Computed values

- CaRh (Pm-3m): DFT-r2SCAN net transport spin polarization along the majority-spin direction 0.00 %, minimum plasma frequency over all directions 6.31 eV, largest principal plasma frequency 6.31 eV, resistivity scaling figure of merit ρ0 × λ 9.5 10⁻¹⁶ Ω m², product of bulk resistivity and mean free path along the most favourable axis 9.5 10⁻¹⁶ Ω m², ρ × λ (worst-case axis) 9.5 10⁻¹⁶ Ω m²
- AgHg2GaS4 (I-42m, #121), neutral silver vacancy (V_Ag): DFT-r2SCAN change in net spin moment caused by a single vacancy 0.00 μ_B
- Li2MgGeO4 (Pmn2_1, #31): DFT-HSE06 calculated E_gap 5.81 eV [measured: band gap 5.47 eV (orthorhombic Pmn2_1, powder, 300 K, diffuse reflectance spectroscopy)]
- HfGeTe3 (Pnma): DFT-HSE06 calculated smallest direct gap 0.55 eV, calculated band gap including spin-orbit coupling 0.35 eV
- orthorhombic BaTiO3, fluorine interstitial (F_i): the study of a defect (r2SCAN, against HSE06's band edges) defect formation energy at mid-gap under the most favorable growth conditions 2.97 eV, ΔEf of the interstitial (EF at mid-gap, μ of the pure element) -0.40 eV
- zinc blende GaP (F-43m, #216): HSE06+D3 calculated smallest direct gap 3.03 eV, calculated band gap including spin-orbit coupling 2.18 eV, ρ_calc 4.23 g/cc, signed distance to the hull of all other phases (positive above) -406 meV atom⁻¹ [measured: smallest direct gap 2.88 eV (0 K, optical absorption), band gap 2.2 eV, density 4.138 g/cm³ (zinc blende)]
- Sc5Pt4Si6 (Immm): DFT-r2SCAN modulus of rigidity 83 GPa, Young's modulus E 210 GPa
- MnP-type PdSn: DFT-r2SCAN average volume per atom 19.5 Å³/atom [measured: volume 18.74 Å³/atom (diffraction)]
- SrIn2Se4 (Fddd): r2SCAN+rVV10 shallow-donor binding energy in the hydrogenic effective-mass approximation 31.9 meV, aB* of a hydrogen-like donor 21.3 Å, static permittivity εs in the screened Coulomb potential of a point charge 10.6
- Li3LuO3 (R-3, #148): DFT-HSE06 magnetic moment 0.00 μ_B/atom
- LuBi7Sb8O32 (C2): DFT-r2SCAN formation energy -1.62 eV/atom
- ZrFe4Si2 (Pnnm, #58), (110) facet: RPBE *COOH adsorption energy ΔE from RPBE -0.34 eV, *HCOO adsorption energy ΔE from RPBE -3.05 eV, difference in adsorption energies ΔΔE_ads(COOH − HCOO) at the RPBE level 2.705 eV